Computed values

Al4B3P3As4 (R3m) by r²SCAN -> lattice parameter a 3.673 Å, lattice constant c 64.62 Å, calculated density 3.516 g cm⁻³, mean nearest-neighbour distance 2.195 Å
C3H6N10O3 (P1), at 2 gigapascals by r2SCAN+D3(BJ) -> lattice parameter a 3.870 Å, b-axis length 6.807 Å, lattice constant c 7.404 Å, calculated density 2.043 g cm⁻³, mean nearest-neighbour distance 1.188 Å; vs measured: C3H6N10O3 (P1): a = 3.994, b = 6.999, c = 7.979 Å (single crystal, 296 K, single-crystal XRD, on the paper's own axes)
SnZrHfO6 (P3m1) by r²SCAN -> lattice parameter a 3.554 Å, lattice constant c 8.937 Å, calculated density 8.229 g cm⁻³, mean nearest-neighbour distance 2.185 Å
AsNS2F6 (C2/m), at 4 gigapascals by HSE06+D3 -> lattice parameter a 9.111 Å, b-axis length 5.980 Å, lattice constant c 5.064 Å, calculated density 3.214 g cm⁻³, mean nearest-neighbour distance 1.656 Å, minimum first-shell coordination distance d_min of As 1.734 Å; vs measured: AsNS2F6 (C2/m): a = 9.554, b = 6.597, c = 5.302 Å (single crystal, 293 K, single-crystal X-ray diffraction, on the paper's own axes); AsNS2F6 (monoclinic, C2/m) at ambient pressure: density = 2.66 g/cm³ (single crystal, 293 K, X-ray density, X-ray diffraction)
NiCoMnV (Pmmm) by PBEsol (remark: doubtful) -> lattice parameter a 3.449 Å, b-axis length 3.535 Å, lattice constant c 3.555 Å, calculated density 8.562 g cm⁻³, mean nearest-neighbour distance 2.470 Å
RuIrNi4Al2C (P4/mmm), +1.2% uniaxial strain along [110] by r²SCAN -> lattice parameter a 3.751 Å, lattice constant c 14.93 Å, calculated density 9.392 g cm⁻³, mean nearest-neighbour distance 2.185 Å, minimum first-shell coordination distance d_min of Ir 1.987 Å, longest Ir bond length in the first coordination shell 1.987 Å
Ga4Ca3Si2 (C2/m), +2% strain applied along the [100] axis by r²SCAN -> lattice parameter a 11.63 Å, b-axis length 4.142 Å, lattice constant c 8.385 Å, calculated density 3.777 g cm⁻³, mean nearest-neighbour distance 2.658 Å, minimum first-shell coordination distance d_min of Ga 2.391 Å
SbGaO2Se (P4mm), +0.75% biaxial strain in the (001) plane by HSE06 -> lattice parameter a 3.778 Å, lattice constant c 5.788 Å, calculated density 6.079 g cm⁻³, mean nearest-neighbour distance 2.136 Å, minimum first-shell coordination distance d_min of Ga 2.021 Å, longest Ga bond length in the first coordination shell 2.021 Å
PdNi2PtLa4 (Pmm2) by r²SCAN -> lattice parameter a 3.945 Å, b-axis length 4.467 Å, lattice constant c 10.98 Å, calculated density 8.360 g cm⁻³, mean nearest-neighbour distance 2.956 Å
PuB2C (R-3m) by PBEsol -> lattice parameter a 6.528 Å, lattice constant c 10.61 Å, calculated density 10.60 g cm⁻³, mean nearest-neighbour distance 1.735 Å, minimum first-shell coordination distance d_min of B 1.486 Å, longest B bond length in the first coordination shell 1.486 Å; vs measured: a = 6.509, c = 10.818 Å (ThB2C-type rhombohedral, single crystal, 295 K, hexagonal setting, single-crystal X-ray diffraction)
ordered KInS1.5Te0.5 (C2), biaxial ε∥ = -1%, (010) plane by HSE06 -> lattice parameter a 11.73 Å, b-axis length 7.278 Å, lattice constant c 7.356 Å, calculated density 3.437 g cm⁻³, mean nearest-neighbour distance 2.663 Å, minimum first-shell coordination distance d_min of Te 2.786 Å
AlInAuCuTe4 (I-4), biaxial ε∥ = -0.8%, (110) plane by HSE06 -> lattice parameter a 6.214 Å, lattice constant c 12.41 Å, calculated density 6.325 g cm⁻³, mean nearest-neighbour distance 2.637 Å, minimum first-shell coordination distance d_min of Au 2.726 Å, longest Au bond length in the first coordination shell 2.735 Å
NiLiNa2H6 (Fm-3m) by r²SCAN -> lattice parameter a 7.027 Å, calculated density 2.252 g cm⁻³, mean nearest-neighbour distance 1.791 Å, minimum first-shell coordination distance d_min of Na 2.492 Å, longest Na bond length in the first coordination shell 2.492 Å
Mn6Zr2B (Fm-3m), collinear up-up-down state by PBEsol -> lattice parameter a 7.680 Å, calculated density 7.668 g cm⁻³, mean nearest-neighbour distance 2.190 Å
ordered GeTe0.5S1.5 (C2), +0.5% strain applied along the [010] axis by HSE06 -> lattice parameter a 10.73 Å, b-axis length 5.817 Å, lattice constant c 6.173 Å, calculated density 3.677 g cm⁻³, mean nearest-neighbour distance 2.287 Å, minimum first-shell coordination distance d_min of Ge 2.231 Å
FeRbCs2F6 (I4/m), ferromagnetic (110) sheets with alternating magnetization by PBEsol -> lattice parameter a 6.499 Å, lattice constant c 9.153 Å, calculated density 4.477 g cm⁻³, mean nearest-neighbour distance 2.247 Å
PdCo4Fe (P3m1) by PBEsol -> lattice parameter a 2.536 Å, lattice constant c 12.23 Å, calculated density 9.702 g cm⁻³, mean nearest-neighbour distance 2.448 Å
H4Hg2N2BrCl (Pmm2), biaxial ε∥ = +2.4%, (001) plane by HSE06 -> lattice parameter a 4.615 Å, b-axis length 7.029 Å, lattice constant c 5.176 Å, calculated density 5.426 g cm⁻³, mean nearest-neighbour distance 1.526 Å, minimum first-shell coordination distance d_min of H 1.024 Å
PtLaGe2 (Cmcm), +3.6% strain applied along the [010] axis by r²SCAN -> lattice parameter a 4.367 Å, b-axis length 17.92 Å, lattice constant c 4.365 Å, calculated density 9.318 g cm⁻³, mean nearest-neighbour distance 2.719 Å, minimum first-shell coordination distance d_min of Ge 2.503 Å; vs measured: PtLaGe2 (Cmcm): a = 4.377, b = 17.186, c = 4.394 Å (X-ray diffraction, on the paper's own axes)
NiZn2Cu5 (Pmmm) by r²SCAN -> lattice parameter a 2.563 Å, b-axis length 5.073 Å, lattice constant c 7.253 Å, calculated density 8.931 g cm⁻³, mean nearest-neighbour distance 2.525 Å
VCa2O4 (Pbam), FM by r²SCAN -> lattice parameter a 5.672 Å, b-axis length 9.242 Å, lattice constant c 3.196 Å, calculated density 3.868 g cm⁻³, mean nearest-neighbour distance 2.045 Å
ZrSc2O (P6_3/mmc) by r²SCAN -> lattice parameter a 3.194 Å, lattice constant c 15.83 Å, calculated density 4.681 g cm⁻³, mean nearest-neighbour distance 2.491 Å
SnAuNi2 (F-43m) by r²SCAN -> lattice parameter a 6.187 Å, calculated density 12.14 g cm⁻³, mean nearest-neighbour distance 2.679 Å
Cd2PbK2Te4 (C2/m), +1% strain applied along the [100] axis by HSE06 -> lattice parameter a 17.46 Å, b-axis length 4.620 Å, lattice constant c 8.646 Å, calculated density 5.173 g cm⁻³, mean nearest-neighbour distance 3.050 Å, minimum first-shell coordination distance d_min of Pb 3.268 Å
CuMnSc2Si4 (Amm2), biaxial ε∥ = -1.2%, (001) plane by r²SCAN -> lattice parameter a 6.102 Å, b-axis length 3.877 Å, lattice constant c 9.581 Å, calculated density 4.700 g cm⁻³, mean nearest-neighbour distance 2.456 Å, minimum first-shell coordination distance d_min of Si 2.336 Å
barium magnesium fluoride (Cmcm), +1% strain applied along the [010] axis by HSE06 -> lattice parameter a 4.162 Å, b-axis length 14.67 Å, lattice constant c 5.745 Å, calculated density 4.499 g cm⁻³, mean nearest-neighbour distance 2.082 Å, minimum first-shell coordination distance d_min of Ba 2.620 Å; vs measured: unstrained BaMgF4 (Cmc21): density = 4.5 g/cm³
TiZrGe (P-62m), at 5 gigapascals by r²SCAN -> lattice parameter a 7.234 Å, lattice constant c 3.575 Å, calculated density 6.510 g cm⁻³, mean nearest-neighbour distance 2.712 Å, minimum first-shell coordination distance d_min of Zr 2.627 Å, longest Zr bond length in the first coordination shell 2.688 Å
Pt3TeS3Se2 (P3m1) by r2SCAN+D3(BJ) -> lattice parameter a 3.699 Å, lattice constant c 15.23 Å, calculated density 8.897 g cm⁻³, mean nearest-neighbour distance 2.472 Å, minimum first-shell coordination distance d_min of Pt 2.434 Å, longest Pt bond length in the first coordination shell 2.602 Å
CaMn7O12 (Im-3) by PBEsol (remark: not the ground state) -> lattice parameter a 7.316 Å, calculated density 5.229 g cm⁻³, mean nearest-neighbour distance 1.958 Å
In4N2PAs (Pmm2), at 3 gigapascals by r²SCAN -> lattice parameter a 3.857 Å, b-axis length 7.730 Å, lattice constant c 5.405 Å, calculated density 6.112 g cm⁻³, mean nearest-neighbour distance 2.294 Å, minimum first-shell coordination distance d_min of N 2.223 Å
Ni3PdTi2HfP4 (Pm) by r²SCAN -> lattice parameter a 6.152 Å, b-axis length 3.623 Å, lattice constant c 6.987 Å, calculated density 7.258 g cm⁻³, mean nearest-neighbour distance 2.339 Å, conventional unit cell angle β 90.14 deg
Cu6Ta7 (R-3m) by r²SCAN -> lattice parameter a 4.961 Å, lattice constant c 27.35 Å, calculated density 14.08 g cm⁻³, mean nearest-neighbour distance 2.578 Å